MnCoGe (space group P63/mmc); SCAN; magnetic moment: 1.35 μB per atom [measured: saturation moment per atom 0.9 μB (Ni2In type)]
Co₅Y (space group P6/mmm), -1.5% biaxial strain in the (0001) plane, other dimensions held; LDA; magnetic moment: 1.05 μB per atom [measured: unstrained Co5Y (P6/mmm): saturation moment per atom 1.333 μB (4 K, saturation magnetisation)]